Formula, Symmetry, System, Functional, Result, experimental value
HfTiN2, P4/mmm, -, SevenNet-0 (machine-learned potential), elastic tensor component C44 69.96 GPa; Poisson's ratio (Voigt–Reuss–Hill average) 0.322; polycrystalline longitudinal sound velocity 6.680 km/s; S-wave velocity of the polycrystalline material 3.426 km/s; Debye temperature derived from elastic moduli 517.3 K, -
cubic PbTiO3, "Pm-3m, No. 221", -, PET-OMAD-S (machine-learned potential), volume per atom 12.0 Å³ per atom, "PbTiO3 (P4mm): volume 12.67 Å³/atom (158 K, diffraction)"
rhombohedral Hf2VWMn4, "R-3m, No. 166", -, GGA-PBEsol, "near-Fermi-level density of states (DOS, window half-width ≈ 0.2 eV) 0.616 states/eV per atom; near-E_F spin polarization -19.86 %; maximum local spin moment 0.188 μB", -
cubic Cs2TeBr6, "Fm-3m, No. 225", cell parameters taken from Cs2TeI6, GGA-PBEsol, average nearest-neighbor distance 3.032 Å; average Br-site bond length (first coordination sphere) 2.726 Å, -